First-principles data

Task: estimate the PET-OMAD-S (machine-learned potential) result for AuInGe (F-43m) (remark: without LO-TO splitting).
Answer: ω<sub>max</sub>(Γ) 135 1/cm

Q: What does PET-OMat-S (machine-learned potential) give for ordered Hf<sub>0.5</sub>Zr<sub>0.5</sub>Mn<sub>2</sub> (F-43m)?
A: The lowest zone-center optical phonon frequency (negative if imaginary) is 133.7 1/cm.

Task: estimate the r²SCAN result for Ba<sub>2</sub>NiPt<sub>2</sub> (P-3m1).
Answer: V/N 32.1 A^3/atom

Task: estimate the PET-OMat-S (machine-learned potential) result for BaIn<sub>4</sub>GeSi<sub>2</sub> (P4/mmm) (remark: doubtful: it relaxed to a cell whose proportions differ from the given one's by over 8%).
Answer: Voigt–Reuss–Hill shear modulus 6.93 GPa, aggregate Young's modulus Y (VRH) 19.47 GPa, elastic constant C<sub>11</sub> 42.03 GPa, elastic constant C<sub>12</sub> 26.95 GPa, elastic constant C<sub>13</sub> 31.63 GPa and elastic constant C<sub>33</sub> 44.62 GPa

Task: estimate the GGA-PBEsol result for Mg6SO3Se2 (P1) (+2% biaxial strain in the (100) plane).
Answer: calculated band-gap energy 1.47 eV

Task: estimate the GGA-PBEsol result for AgIn<sub>2</sub>PSe<sub>2</sub> (I-4m2).
Answer: Voigt–Reuss–Hill shear modulus 18.32 GPa, aggregate Young's modulus Y (VRH) 49.70 GPa, elastic constant C<sub>11</sub> 88.90 GPa, elastic constant C<sub>12</sub> 34.09 GPa, elastic constant C<sub>13</sub> 49.78 GPa and elastic constant C<sub>33</sub> 74.60 GPa

Q: What does r²SCAN give for Ba<sub>2</sub>CuAu (P6<sub>3</sub>/mmc) (uniaxial strain ε = -0.75% along [1-100]) (remark: doubtful: two programs disagree under PBEsol)?
A: The c lattice constant is 16.61 angstrom.

Task: estimate the r²SCAN+rVV10 result for ZnSnO<sub>3</sub> (C2/m).
Answer: calculated density 6.308 g/cc, mean NN distance 1.975 angstrom, lattice parameter a 10.82 angstrom, cell parameter along the b axis 3.200 angstrom, c lattice constant 7.389 angstrom and β (conventional cell) 107.1 °

Task: estimate the r²SCAN result for ordered LaZnAl<sub>0.5</sub>Ga<sub>0.5</sub> (Cm).
Answer: V/N 22.7 A^3/atom

Task: estimate the PET-MAD-S 1.6 (machine-learned potential) result for InGa<sub>2</sub>PSb<sub>2</sub> (Cm).
Answer: formation energy from the elements -0.25 eV atom⁻¹

Task: estimate the SevenNet-l3i5 (machine-learned potential) result for Zr4FePd (P4/mmm).
Answer: V/N 19.4 A^3/atom

Q: What does SevenNet-0 (machine-learned potential) give for ordered BaZr<sub>0.5</sub>Ti<sub>0.5</sub>O<sub>3</sub> (Fm-3m)?
A: The formation energy from the elements is -3.20 eV atom⁻¹.

Task: estimate the rev-vdW-DF2 result for Zr6InZn (Pm-3).
Answer: formation energy from the elements -0.19 eV atom⁻¹

Q: What does SevenNet-0 (machine-learned potential) give for Fe<sub>7</sub>Ni (Im-3m)?
A: The V/N is 11.8 A^3/atom.

Q: What does GGA-PBEsol give for D019 Fe<sub>3</sub>Sn (P6<sub>3</sub>/mmc) (uniaxial strain ε = -0.5% along [1-100])?
A: The V/N is 13.2 A^3/atom.
In the lab, unstrained Fe3Sn (P63/mmc) shows a volume of 13.98 Å³/atom (diffraction).

Task: estimate the GGA-PBEsol result for BiInTe<sub>3</sub> (P2<sub>1</sub>/m).
Answer: avg. NN distance at the In site (6 neighbors) 3.090 angstrom

Task: estimate the r²SCAN result for Hf3TiC4 (I4/mmm).
Answer: bulk resistivity at room temperature 17.9 μΩ·cm

Q: What does PET-OMAD-S (machine-learned potential) give for B2NP (Pmc21)?
A: The Voigt–Reuss–Hill shear modulus is 200.0 GPa, the aggregate Young's modulus Y (VRH) is 461.1 GPa, the Voigt-Reuss-Hill Poisson ratio ν<sub>VRH</sub> is 0.153, the empirical Vickers hardness estimate is 30.20 GPa, the longitudinal wave velocity of the polycrystalline aggregate is 12.32 km s⁻¹ and the isotropic aggregate V<sub>S</sub> is 7.888 km s⁻¹.

Q: What does HSE give for InGaAl₄P₂As₄ (Cm)?
A: The calculated band-gap energy is 2.16 eV.

Task: estimate the MGGAC result for Al<sub>2</sub>STe<sub>2</sub> (Imm2) (lattice parameters set to Ga<sub>2</sub>STe<sub>2</sub> values).
Answer: calculated band-gap energy 3.27 eV

Q: What does OFR2 give for CaAg<sub>2</sub>Ge<sub>2</sub> (I4/mmm) (uniaxial strain ε = -1% along [110])?
A: The V/N is 19.7 A^3/atom.
In experiments on unstrained CaAg2Ge2 (I4/mmm), the volume is 20.49 Å³/atom (diffraction).

Task: estimate the r²SCAN result for CsBeAs (P-6m2).
Answer: relative energy E<sub>rel</sub> (reference: C2/m structure) 115.0 meV per atom

Task: estimate the GAM result for AgIn<sub>3</sub>Sb<sub>2</sub>Te<sub>2</sub> (P-4m2) (under biaxial strain of +3% in the (001) plane) (remark: without LO-TO splitting).
Answer: ω<sub>max</sub>(Γ) 153 1/cm

Task: estimate the DFT-LDA result for PbSe<sub>2</sub> (I4/mcm) (under biaxial strain of -0.75% in the (001) plane).
Answer: lowest zone-center optical phonon frequency (negative if imaginary) -50.94 1/cm

Q: What does TPSSh give for Rb2CaMgAs2 (P-4m2)?
A: The calculated minimum direct band gap is 1.926 eV.

Task: estimate the PET-OMat-S (machine-learned potential) result for AgSiSb (R3m) (remark: without LO-TO splitting).
Answer: ω<sub>max</sub>(Γ) 394 1/cm

Task: estimate the r²SCAN+rVV10 result for Li2GeMoN4 (I-4).
Answer: V/N 11.7 A^3/atom

Task: estimate the r²SCAN result for LaAuCdSb<sub>2</sub> (P3m1) (remark: doubtful: the gap is so narrow that the bands may be inverted).
Answer: electron effective mass 0.04 mₑ

Task: estimate the GGA-PBEsol result for ZrAgSi (P-6m2).
Answer: ⟨ρλ⟩ (orientational average) 21.85 10⁻¹⁶ Ω m², in-plane ρ<sub>0</sub> × λ (⊥ c) 30.67 10⁻¹⁶ Ω m², bulk resistivity × MFP, c direction 13.87 10⁻¹⁶ Ω m², Voigt-Reuss-Hill Poisson ratio ν<sub>VRH</sub> 0.307, longitudinal wave velocity of the polycrystalline aggregate 5.532 km s⁻¹ and isotropic aggregate V<sub>S</sub> 2.921 km s⁻¹

Q: What does GGA-PBEsol give for SrCO<sub>3</sub> (R3m) (uniaxial strain ε = -1% along [1-100])?
A: The V/N is 12.6 A^3/atom.
Experimentally, unstrained SrCO3 (Pnma) has a volume of 12.76 Å³/atom (diffraction).

Q: What does GGA-PBEsol give for W3Mo5 (P4mm) (remark: doubtful)?
A: The density of states within about 0.2 eV of the Fermi energy is 0.511 states/eV per atom.

Q: What does vdW-DF-cx give for Fe6Ir2RhAu3 (C2/m)?
A: The density of states within about 0.4 eV of the Fermi energy is 0.871 states/eV per atom, the spin polarization around the Fermi energy is -35.17 % and the largest local magnetic moment (spin contribution) is 2.932 μ_B.